* CsCuZrSe2S in Cmcm, orthorhombic: r²SCAN computed Eg^dir 0.65 eV
* NaLiZnTe2 in P3m1, trigonal: HSE06 computed Eg^dir 1.78 eV, bandgap calculated with spin–orbit coupling (SOC) 1.49 eV
* BaSrSiO4 in P212121: r²SCAN computed Eg^dir 5.72 eV
* fergusonite GdNbO4: HSE06 computed Eg^dir 5.38 eV [experimental value: optical gap = 4.93 eV (from a fit that allows for excitons, at an unstated temperature, by diffuse reflectance, on a powder)]